Simulation summary

r2SCANh predicts that skutterudite rhodium triantimonide has a theoretical minimum direct band gap of 0.28 eV.

OFR2 gives cubic YbP (ytterbium monophosphide) in Fm-3m a spin moment of ytterbium of 0.00 μB. Experimentally, it has an ordered moment of 0.79 μB (for Yb).

B3LYP predicts that CaTa2O6 in Pnma (remark: of the electrons alone, at long wavelengths) has a RI of 2.07 and a birefringence of 0.162.

BEEF-vdW gives tetragonal BaMn2P2 in I4/mmm a longitudinal wave velocity vl of 4.44 km/s, a shear sound velocity of 2.69 km/s and a TD of 320 K. In the lab, BaMn2P2 (I4/mmm) shows a Debye temperature of 348 K (ThCr2Si2-type tetragonal, single crystal, calorimetric, low-temperature heat capacity).

revPBE gives monoclinic Pb7Bi4Se13 in C2/m a formation energy from the elements of -0.45 eV atom⁻¹.

GGA-PBE gives monoclinic Zn2P2S6 (zinc hexathiohypodiphosphate) in C2/m a cell length b of 10.416 Å, a unit-cell parameter c of 7.761 Å and a ∠(a, c) of 105.23 deg. In the lab, it shows a = 5.958, b = 10.325, c = 6.765 Å (monoclinic layered, single crystal, single-crystal XRD, on the paper's own axes).

HSE06 hybrid DFT predicts that melilite-type Sr2CdGe2OS6 has a theoretical minimum direct band gap of 3.70 eV. Measurements on Sr2CdGe2OS6 (P-421m) find a band gap of 3.62 eV (optical).

r2SCAN+rVV10 gives orthorhombic CoB (cobalt monoboride) in Pnma an atomisation energy per atom of 5.95 eV atom⁻¹.

BLYP gives CsHoZnTe3 in Cmcm a formation energy from the elements of -1.17 eV atom⁻¹.

r2SCAN+D3 predicts that calcite-type FeBO3 in R-3c (remark: D3 may have made this false) has a spin moment of iron of 3.96 μB. In experiments on it, the ordered moment is 4.7 μB (for Fe, at 77 K).

revPBE+D3 predicts that orthorhombic Tl3PS4 (thallium tetrathiophosphate) in Pnma (remark: D3 may have made this false) has a formation energy from the elements of -0.52 eV atom⁻¹.

r2SCAN+rVV10 gives stannite Cu2ZnGeSe4 in I-42m a formation energy from the elements of -0.42 eV atom⁻¹.

r2SCAN0 predicts that tetragonal Cr5Ge3 in I4/mcm has a formation energy from the elements of -0.07 eV atom⁻¹.

HSE06+D3 gives orthorhombic Cs2CuNbSe4 in Fddd a cell volume per atom of 31.4 Å³ per atom. In the lab, it shows a volume of 33.39 Å³/atom (293 K, diffraction).

B3LYP gives Ca2Ge in Pnma a cell volume per atom of 28.7 Å³ per atom. In the lab, Ca2Ge (P63mc) shows a volume of 31.39 Å³/atom (diffraction).

vdW-DF3-opt2 predicts that antifluorite dipotassium sulfide has an a-axis lattice constant of 7.339 Å. In experiments on it, a = 7.39 Å (fluorite, X-ray diffraction).

HSE06+D3 gives monoclinic CuMnO2 in C2/m a theoretical minimum direct band gap of 2.61 eV.

GGA-PBE predicts that cubic GdPd3 in Pm-3m has an a-axis lattice constant of 4.149 Å. When GdPd3 (Pm-3m) is measured, a = 4.085 Å (304 K, X-ray diffraction).

r2SCAN meta-GGA predicts that InCl3 in C2/m has a cell volume per atom of 28.1 Å³ per atom.

optB86b-vdW predicts that A15 Nb3Ir has a formation energy from the elements of -0.42 eV atom⁻¹.

GGA-PBEsol gives orthorhombic LaNiC2 (lanthanum nickel dicarbide) in Amm2 a longitudinal wave velocity vl of 6.19 km/s, a shear sound velocity of 3.52 km/s and a TD of 486 K. Experimentally, it has a Debye temperature of 450 K (orthorhombic Amm2, ceramic, calorimetric, specific heat).

r2SCAN meta-GGA predicts that Ca4Al6WO16 in I-43m has a cell volume per atom of 15.2 Å³ per atom. Experimentally, Ca4Al6WO16 (I-43m) has a volume of 14.85 Å³/atom (diffraction).

BEEF-vdW gives tetragonal UAs2 (uranium diarsenide) in P4/nmm a spin moment of uranium of 1.90 μB. In experiments on it, the ordered moment is 1.61 μB (for U, neutron diffraction).

OFR2 predicts that B20 MnSi in P213 has an a-axis lattice constant of 4.482 Å. Measurements on MnSi (P213) find a = 4.548 Å (B20 (FeSi type)).